First-principles data

We ran DFT (PBE) on cubic MnRhCd$_{2}$ (Fm$\bar{3}$m, No. 225) (P = 4.5 GPa) and found that its near-Fermi-level density of states (DOS, window half-width ≈ 0.2 eV) is 0.607 states/eV per atom, its Fermi velocity averaged over the Fermi surface is 4.604 10⁵ m/s, its spin polarization near the Fermi level is -29.09 % and its largest on-site spin moment is 3.654 μ_B.
When trigonal YScGaN$_{3}$ (P3m1, No. 156) (under uniaxial strain of +2% in the [11$\bar{2}$0] direction) is calculated with GW (G₀W₀@PBE), the calculated VBM–CBM gap is 1.57 eV.
When tetragonal Bi$_{2}$ScAlO$_{6}$ (P4/mmm, No. 123) is calculated with HSEsol, the calculated VBM–CBM gap is 1.88 eV.
We ran r2SCAN+D3(BJ) on MoHfS4 (P-6m2) and found that its elastic stiffness c33 is 46.69 GPa, its elastic stiffness c44 is 9.08 GPa and its polycrystalline Poisson's ratio ν (Hill average) is 0.274.
When Zr3NbC4 (R-3m) (+2.4% uniaxial strain along [1-100]) is calculated with SevenNet-0 (machine-learned potential), the average volume per atom is 12.8 Å3/atom.
When rhombohedral Ge$_{2}$Sb$_{4}$Se$_{3}$Te$_{5}$ (R3m, No. 160) is calculated with r2SCAN+rVV10 (remark: doubtful: it includes the strain energy of another functional's geometry), the ΔH$_{f}$ is -0.14 eV/atom.
When an ultrathin sheet of SnSiSSe$_{3}$ (using the SnGeSSe$_{3}$ cell parameters) is calculated with DFT (PBEsol), the lowest ω$_{opt}$(Γ) (< 0 if imaginary) is 85.69 cm-1.
When tetragonal NbMnCo$_{3}$Cu$_{3}$ (P$\bar{4}$m2, No. 115) is calculated with SevenNet-l3i5 (machine-learned potential), the elastic stiffness c44 is 50.05 GPa.
We ran GFN1-xTB (tight binding) on monoclinic WMo$_{3}$S$_{8}$ (Cm, No. 8) (under uniaxial strain of +0.5% in the [001] direction) (remark: doubtful: it relaxed to a cell whose proportions differ from the given one's by over 8%) and found that its calculated direct gap E$_{g}$,dir is 1.263 eV.
When CdHg2Zn2S5 (Imm2) (-0.75% biaxial strain in the (010) plane) is calculated with PET-MAD-S 1.6 (machine-learned potential), the elastic strain energy is 0.747 meV/atom and the half-trace of the in-plane stress tensor (compression negative) is -0.696 GPa.
We ran r2SCAN+D3(BJ)-ATM on trigonal Zn$_{4}$Se$_{3}$Te (P3m1, No. 156) and found that its average volume per atom is 23.9 Å3/atom.
We ran DFT (r2SCAN) on MnP-type nickel monosilicide (+2.25% shear, axes [010] and [100]) and found that its near-Fermi-level density of states (DOS, window half-width ≈ 0.2 eV) is 0.242 states/eV per atom.
We ran PBE+D3(BJ) on trigonal IrPtO$_{4}$ (P$\bar{3}$m1, No. 164) (+1.6% biaxial strain in (0001), no Poisson relaxation) (remark: doubtful) and found that its elastic strain energy is 8.287 meV/atom.
We ran DFT (PBEsol) on gamma''-iron mononitride (uniaxially strained by +1.6% along [110], zero transverse strain) and found that its lowest ω$_{opt}$(Γ) (< 0 if imaginary) is 627.2 cm-1.
When monoclinic In$_{2}$GaSe$_{3}$ (C2/m, No. 12) is calculated with PET-OMat-S+D3(BJ) (machine-learned potential), the Hill shear modulus is 15.38 GPa and the Young's modulus (Voigt–Reuss–Hill average) is 38.59 GPa.
When monoclinic W$_{3}$Mo (P2/m, No. 10) (-0.8% isotropic strain within the (100) plane) is calculated with EAM (force field), the elastic strain energy is 3.423 meV/atom and the half-trace of the in-plane stress tensor (compression negative) is -4.349 GPa.
When tetragonal Cu$_{2}$CdSiSe$_{4}$ (I$\bar{4}$, No. 82) is calculated with DFT (PBE), the calculated VBM–CBM gap is 0.47 eV.
When hexagonal InB$_{5}$N$_{6}$ (P$\bar{6}$2m, No. 189) (P = 6 GPa) is calculated with r2SCAN+D3(BJ), the calculated VBM–CBM gap is 2.13 eV.
We ran DFT (PBEsol) on tetragonal Ru$_{2}$HgSi (P4/mmm, No. 123) (under uniaxial strain of +1.2% in the [110] direction) and found that its near-Fermi-level density of states (DOS, window half-width ≈ 0.2 eV) is 1.078 states/eV per atom, its Fermi velocity averaged over the Fermi surface is 3.120 10⁵ m/s, its elastic strain energy is 1.225 meV/atom and its axial stress under uniaxial loading (tensile positive) is 2.522 GPa.
As measured, MgTe (P63mc) at ambient pressure has a volume of 33.00 Å³/atom (diffraction). When MgTe (P63/mmc) (at 4 GPa) is calculated with DFT-LDA, the average volume per atom is 28.1 Å3/atom.
We ran DFT (PBEsol) on an ultrathin sheet of HfSTe (under an in-plane biaxial strain of +0.5%) (remark: without LO-TO splitting) and found that its ω$_{max}$(Γ) is 292 cm-1.
When Na2CoAlF7 (Imma) is calculated with DFT (r2SCAN), the calculated lowest unoccupied minus highest occupied band energy on the Brillouin-zone sampling grid (can exceed the band gap, 0 if smaller than 0.1 eV) is 1.83 eV.
We ran DFT (PBE) on orthorhombic MnFeCo$_{2}$Ni$_{4}$ (Pmm2, No. 25) (+2.25% isotropic strain within the (001) plane) and found that its magnetic moment is 1.42 μ_B/atom.
We ran DFT (PBE) on ZrTiGe2Si2 (P2) and found that its near-Fermi-level density of states (DOS, window half-width ≈ 0.4 eV) is 0.377 states/eV per atom.
In experiments on Si0.5Ge0.5 (diamond-type random alloy, Fd-3m), the highest zone-centre phonon is 490 cm⁻¹ (film, 300 K, Raman scattering). We ran DFT (PBEsol) on zinc-blende SiGe (F-43m) (+0.75% biaxial strain in the (001) plane) (remark: without LO-TO splitting) and found that its ω$_{max}$(Γ) is 402 cm-1.
When hexagonal WSeTe (P$\bar{6}$m2, No. 187) is calculated with PBE+D3(BJ) (remark: doubtful), the conduction-band effective mass is 0.46 m0.
When tetragonal CeRhZn$_{2}$In$_{3}$ (P$\bar{4}$m2, No. 115) (using the CeRhCd$_{2}$In$_{3}$ cell parameters) is calculated with DFT (PBEsol), the magnetic moment is 0.10 μ_B/atom.
When MgO (Fm-3m) is measured, the band gap is 7.8 eV. When cubic MgO (magnesia) (F$\bar{4}$3m, No. 216) is calculated with DFT (PBE), the calculated direct gap E$_{g}$,dir is 3.493 eV.
We ran RPBE on trigonal Si$_{2}$GeSn (P3m1, No. 156) (+1.6% isotropic strain within the (11$\bar{2}$0) plane) and found that its near-Fermi-level density of states (DOS, window half-width ≈ 0.2 eV) is 0.197 states/eV per atom.
When an ultrathin sheet of HfTiS$_{2}$Se$_{2}$ (under an in-plane biaxial strain of +6%) is calculated with DFT (PBE), the nearest-neighbor distance averaged over all atoms is 2.558 Å, the distance between the outermost atomic planes is 2.826 Å, the min. Hf–1NN distance is 2.570 Å and the maximum first-shell Hf–neighbour separation r$_{max}$ is 2.721 Å.
When Heusler MgNi$_{2}$In (Fm$\bar{3}$m, No. 225) is calculated with DFT (PBEsol), the average volume per atom is 14.3 Å3/atom.
As measured, unstrained Li2GeO3 (Cmc21) has an optical gap of 6.0 eV. We ran HSE06@PBE on orthorhombic Li$_{2}$GeO$_{3}$ (lithium metagermanate) (Cmc2$_{1}$, No. 36) (-2.4% isotropic strain within the (001) plane) and found that its calculated direct gap E$_{g}$,dir is 5.675 eV.